Simulation summary

PbBiAsSe5 (P-1)
functional: PBEsol
effective mass of electrons: 0.30 m_e

ordered W0.5Mo0.5O3, two-dimensional crystal, biaxial strain ε_∥ = -0.8%
functional: PBEsol
hole effective mass (harmonic mean over directions): 1.187 m_e
energy relative to the unstrained structure: 2.180 meV/atom
average in-plane stress (tensile positive): -1.877 N/m

Mo3Sb (Pm-3n), +3% biaxial strain in the (001) plane, other dimensions held
functional: MS-B86bl
theoretical energy gap: 0.0 eV

Cu3AsS4 (P-43m), (111) in-plane biaxial strain of -1%
functional: PBEsol
DOS within ~0.2 eV of E_F: 0.298 states/eV per atom
energy relative to the unstrained structure: 1.656 meV/atom
mean in-plane normal stress in the tension-positive convention: -1.435 GPa

Sr3Bi2O8 (R-3m)
functional: LDA
remark: doubtful: it includes the strain energy of another functional's geometry
E_form: -2.0 eV atom⁻¹

beta-oxygen (O), at a pressure of 1.5 GPa
functional: TPSS
maximum spin magnetic moment on a single atom: 0.802 Bohr magnetons

Zn4TeSSe2 (Cm), +2.4% [010] uniaxial strain, lateral dimensions fixed
functional: r2SCAN
mean nearest-neighbour distance: 2.433 angstrom
minimum first-shell distance around Se: 2.434 angstrom
largest Se–ligand distance in the first coordination shell: 2.531 angstrom

ZrNb2Si2C5 (P3m1), ordered, space group P3m1, 40% unlike pairs
functional: HSE06
remark: doubtful: it includes the strain energy of another functional's geometry
energy per atom referenced to the P3m1-ordered phase with 20% unlike pairs: 55.16 meV/atom

C2H9N11O8 (C2/c), at a pressure of 2 GPa
functional: r2SCAN+D3(BJ)
cell volume per atom: 8 A^3/atom
experimental value: C2H9N11O8 (C2/c) at ambient pressure: volume = 9.46 Å³/atom (293 K, diffraction)

Mn3Co4 (I4/mmm)
functional: r2SCAN
net magnetization: 2.2 μB per atom

Sr4CrFeO6 (C2/m), +1.6% [001] uniaxial strain, lateral dimensions fixed
functional: r2SCAN
maximum spin magnetic moment on a single atom: 3.511 Bohr magnetons
energy relative to the unstrained structure: 1.761 meV/atom
longitudinal stress in uniaxial tension (+) or compression (−): 2.605 GPa

Ni7Ge (Pmm2)
functional: PBEsol
E_form: -0.1 eV atom⁻¹

LaCdGa (P63/mmc)
functional: HSE06
remark: without LO-TO splitting
ω_max(Γ): 178 cm-1

RbIrSbO6 (P312)
functional: N12
net magnetization: 0.3 μB per atom

SrCr2O5 (P21/m), on the lattice of SrV2O5
functional: LDA
DOS within ~0.4 eV of E_F: 0.463 states/eV per atom
spin polarisation near the Fermi level: 11.16 %
maximum spin magnetic moment on a single atom: 1.873 Bohr magnetons

Hf2SiGeO8 (I-4m2)
functional: HSE06
mass per unit volume: 7.320 g cm⁻³
mean nearest-neighbour distance: 1.750 angstrom
lattice parameter along the a axis: 6.607 angstrom
unit cell dimension c: 6.086 angstrom
average Hf-site bond length (8 nearest neighbors): 2.187 angstrom